Computed values

Calculations on PbGe2Se3 (P21/m) with GGA-PBEsol yield a formation energy of -0.25 eV per atom.

Calculations on Cu2CdGeSeS3 (P1) (ordered P1 structure with 50% unlike-atom pairs) with MACE-MPA-0 (machine-learned potential) yield a cell volume per atom of 21.2 Å³ per atom.

With GGA-PBEsol, we obtain for Ga2TeSe2 (P1) (+2.4% (001) biaxial strain) a calculated smallest direct gap of 1.024 eV.

Calculations on Bi4As2Se3 (P-3m1) (uniaxially strained by -1.5% along [1-100]) with HSE06+D3 yield a calculated energy band gap of 0.75 eV.

With PET-MAD-S 1.6 (machine-learned potential), we obtain for InNbO4 (P2/c) (+1% (001) biaxial strain) a cell volume per atom of 12.2 Å³ per atom. In the lab, unstrained InNbO4 (P2/c) shows a volume of 11.96 Å³/atom (diffraction).

Calculations on BN (P-6m2) (uniaxially strained by +2% along [1-100]) with rev-vdW-DF2 (remark: doubtful) yield a me* of 0.77 mₑ.

Calculations on Co2IrAl4 (R-3m) with r²SCAN yield a D(E) averaged from about 0.2 eV below to about 0.2 eV above EF of 0.587 states/eV per atom, an arithmetic mean of the Voigt and Reuss shear moduli of 98.60 GPa, a VRH-averaged elastic modulus E of 247.6 GPa, an elastic constant C11 of 323.1 GPa, an elastic constant C12 of 109.0 GPa and an elastic constant C13 of 86.67 GPa.

With optB88-vdW+SOC, we obtain for SrCoMgGa2 (P4/mmm) a D(E) averaged from about 0.2 eV below to about 0.2 eV above EF of 0.755 states/eV per atom.